Computed values

According to PET-OMAD-S (machine-learned potential), trigonal Ta₂CaO₆ [P-31m] has a frequency of the lowest Γ-point optical mode (negative values denote imaginary frequencies) of 26.72 1/cm, an average lattice thermal conductivity at 300 K of 4.280 W/m-K, a phonon thermal conductivity κ_ph in the plane normal to c at 300 K of 5.113 W/m-K, a c-axis phonon thermal conductivity κ_ph at T = 300 K of 2.614 W/m-K and an average lattice thermal conductivity of the isotopically pure crystal at 300 K of 4.291 W/m-K.
According to GW (G0W0@PBE), tetragonal LiKTe [P4/nmm] has a calculated band gap E_g of 3.93 eV.
According to PBE, Zr2RuC [P63/mmc] has an average DOS within approximately ±0.2 eV of the Fermi level of 0.675 states/eV per atom.
According to PET-OMAD-S (machine-learned potential), white tin (Sn) ((001) in-plane biaxial strain of +1.6%) (remark: without LO-TO splitting) has a highest-frequency Γ mode without LO–TO splitting of 118 1/cm. As measured, Sn (β-Sn, I41/amd) has a highest zone-centre phonon of 126.6 cm⁻¹ (Γ5 mode, zero-pressure value of fit to pressure data, Raman spectroscopy).
According to PET-MAD-S 1.6 (machine-learned potential), VNbCO [P3m1] has a Hill-averaged shear modulus G_H of 84.61 GPa, an E_Hill of 228.4 GPa, a stiffness matrix element C11 of 403.5 GPa, a stiffness matrix element C12 of 162.5 GPa, a stiffness matrix element C13 of 162.0 GPa and a stiffness matrix element C33 of 507.0 GPa.
At the PET-OMAD-S (machine-learned potential) level, hexagonal HfWN₂ [P-6m2] shows a frequency of the lowest Γ-point optical mode (negative values denote imaginary frequencies) of 122.8 1/cm.
At the r2SCAN level, trigonal Al₂GaNP₂ [P3m1] ((0001) in-plane biaxial strain of -1.5%) shows a calculated band gap E_g of 0.45 eV.
According to MS2, half-Heusler SnNiTi (at a pressure of 7.5 GPa) has a hole conductivity effective mass (directional harmonic mean) of 0.866 m_e.
At the r2SCAN level, Ti3BPb [Pm-3m] (on the lattice of Sc3BPb) shows an average DOS within approximately ±0.2 eV of the Fermi level of 0.795 states/eV per atom, a spin polarization near the Fermi level of 46.31 % and a highest spin moment of any atom of 0.759 μB.
According to PBEsol, tetragonal AlCuAgTi [P4mm] has an electrical resistivity at 300 K of 18.9 μΩ-cm.
At the PBEsol level, rock-salt NaCl [Fm-3m] ((001) in-plane biaxial strain of +1.5%) shows a calculated density of 2.171 g/cm³, a mean distance to the closest neighbouring atom of 2.778 Å, a shortest Cl–X distance (X in the first shell) of 2.778 Å, a maximum first-shell bond length around chlorine of 2.836 Å and a strain perpendicular to the (001) plane of -0.592 %. Experimentally, unstrained NaCl (Fm-3m) has a density of 2.165 g/cm³ (printed as relative density).
At the r2SCAN level, cubic ordered Mg₀.₇₅Cd₀.₂₅Ag [Im-3m] shows an average DOS within approximately ±0.4 eV of the Fermi level of 0.254 states/eV per atom.
At the LDA level, PbMgSe2 [R-3m] (on the lattice of PbCdSe2) shows a calculated band gap E_g of 0.69 eV.
According to r²SCAN+rVV10, tetragonal Ni₂B [I4/mcm] has a (ρλ)_c of 5.870 10⁻¹⁶ Ω m².
At the PBE level, tetragonal Al₅TaTi₂ [P4/mmm] (remark: doubtful: it includes the strain energy of another functional's geometry) shows a ΔE_f of -0.36 eV per atom.
According to r2SCAN, tetragonal ordered Cd₀.₅Zn₀.₅S [P-4m2] (at a pressure of 0.5 GPa) has a hole conductivity effective mass (directional harmonic mean) of 0.373 m_e.
According to PBE, tetragonal TiPbO₃ [P4mm] (remark: doubtful: it relaxed to a cell whose proportions differ from the given one's by over 8%) has a cell volume per atom of 14.1 Å³ per atom. As measured, TiPbO3 (P4mm) has a volume of 12.62 Å³/atom (298 K, diffraction).
According to PET-OMat-S (machine-learned potential), trigonal AlGaBAs₃ [P3m1] ((11-20) in-plane biaxial strain of +1%) has an average lattice thermal conductivity at 300 K of 17.95 W/m-K, a phonon thermal conductivity κ_ph in the plane normal to c at 300 K of 18.98 W/m-K, a c-axis phonon thermal conductivity κ_ph at T = 300 K of 15.89 W/m-K and an average lattice thermal conductivity of the isotopically pure crystal at 300 K of 18.19 W/m-K.
According to EAM (force field), cubic Laves phase Mo₂Zr ((001) in-plane biaxial strain of -2.4%) has a strain energy E_s of 23.93 meV atom⁻¹ and an avg. in-plane stress (+ = tension) of -9.030 GPa.
According to PBEsol, hexagonal NbZrN₂ [P-6m2] has an electrical resistivity at 300 K of 23.6 μΩ-cm.
According to r2SCAN, cubic Ca₃GeAs [Pm-3m] has a compression modulus of 35 GPa.
According to PBEsol, In2PSb [P-4m2] has a Hill-averaged shear modulus G_H of 24.54 GPa, an E_Hill of 63.75 GPa, a stiffness matrix element C11 of 91.10 GPa, a stiffness matrix element C12 of 25.77 GPa, a stiffness matrix element C13 of 41.42 GPa and a stiffness matrix element C33 of 75.73 GPa.
At the r2SCAN level, tetragonal ordered Hf₀.₂₅Zr₀.₇₅N [P4/mmm] shows a stiffness matrix element C33 of 578.2 GPa, a stiffness matrix element C44 of 128.1 GPa, a ν_VRH of 0.251, a longitudinal sound speed in the polycrystalline material of 7.376 km s⁻¹, a v_t (polycrystal) of 4.255 km s⁻¹ and a Debye temperature derived from elastic moduli of 615.4 K.
At the PBEsol level, hcp Y [P6₃/mmc] ((0001) biaxial strain, ε_∥ = +1.5%, ε_⊥ = 0) (remark: without LO-TO splitting) shows a highest-frequency Γ mode without LO–TO splitting of 154 1/cm.